{"formula": "SrMgBiSb", "sg": "Pnma", "xc": "r2SCAN", "D_calc [g cm⁻³]": 5.84, "energy above the lowest-energy combination of other phases [meV per atom]": 33, "cohesive energy [eV per atom]": 2.90, "DOS at the Fermi level [per eV per atom]": 0.098}
{"formula": "monoclinic CaC2-III", "xc": "HSE06", "calculated lowest direct bandgap [eV]": 4.14}
{"formula": "KSiBO4", "sg": "P31c", "xc": "r2SCAN", "heat of formation [eV per atom]": -2.72}
{"formula": "CsMg2F5", "sg": "I41md", "xc": "r2SCAN", "cell volume per atom [Å^3/atom]": 16.9}
{"formula": "β-Zr", "sg": "Im-3m", "xc": "r2SCAN", "cell volume per atom [Å^3/atom]": 22.9, "experiment": "volume = 23.72 Å³/atom (diffraction)"}
{"formula": "Cs3AuSn2O3", "sg": "P-3m1", "xc": "r2SCAN", "electronic contribution to the dielectric constant from r2SCAN": 4.54}
{"formula": "BiAsI5Cl", "sg": "P-1", "xc": "r2SCAN+D4", "heat of formation [eV per atom]": -0.45}
{"formula": "VNS4", "sg": "P-1", "xc": "r2SCAN+rVV10", "net spin moment [μB per atom]": 0.00}
{"formula": "PdPtTe4", "sg": "P-3m1", "xc": "r2SCAN", "energy released on O2 uptake [eV per molecule]": 3.00, "first-step O2 uptake by mass [%]": 5.3}
{"formula": "Cu2ZnSiTe4", "sg": "I-4", "xc": "HSEsol", "calculated Eg [eV]": 1.36, "experiment": "Cu2ZnSiTe4 (stannite, I-42m): band gap = 1.47 eV (300 K, direct)"}
{"formula": "Sr2MnReO6", "sg": "I4/mmm", "xc": "PBE", "cell volume per atom [Å^3/atom]": 12.5}
{"formula": "Sr2ZnF6", "sg": "Cmce", "xc": "r2SCAN", "calculated lowest direct bandgap [eV]": 5.53}
{"formula": "Li5CuS3", "sg": "I-4m2", "xc": "HSE06", "calculated Eg [eV]": 3.40}
{"formula": "K2S2O7", "sg": "Cm", "xc": "PBE", "net spin moment [μB per atom]": 0.00}
{"formula": "LiPd2Sn6", "sg": "P4/mbm", "xc": "r2SCAN", "net spin moment [μB per atom]": 0.00}
{"formula": "Re3N", "sg": "P-6m2", "case": "no spin", "xc": "r2SCAN", "D_calc [g cm⁻³]": 19.46, "cohesive energy [eV per atom]": 6.96, "DOS at the Fermi level [per eV per atom]": 0.42}
{"formula": "VF4", "sg": "Pmna", "xc": "r2SCAN+U+rVV10", "D_calc [g cm⁻³]": 3.48, "energy above the lowest-energy combination of other phases [meV per atom]": 10, "experiment": "VF4 (hexagonal): density = 3150 kg/m³"}
{"formula": "AcCoO3", "sg": "C2/c", "xc": "r2SCAN+U", "heat of formation [eV per atom]": -2.54}
{"formula": "Gd3AsO3", "sg": "C2/m", "xc": "r2SCAN", "heat of formation [eV per atom]": -3.10}
{"formula": "FeCo3H", "sg": "I4mm", "xc": "r2SCAN", "heat of formation [eV per atom]": 0.05}
{"formula": "Na3Pd6Tl2", "sg": "Pmm2", "xc": "r2SCAN", "cell volume per atom [Å^3/atom]": 23.4}
{"formula": "YBiTe3", "sg": "P3m1", "xc": "rev-vdW-DF2", "cell volume per atom [Å^3/atom]": 34.8}
{"formula": "Li2YScO4", "sg": "P4122", "xc": "r2SCAN", "heat of formation [eV per atom]": -3.18}
{"formula": "Yb2Al4O", "sg": "P-6m2", "xc": "r2SCAN", "net spin moment [μB per atom]": 0.00}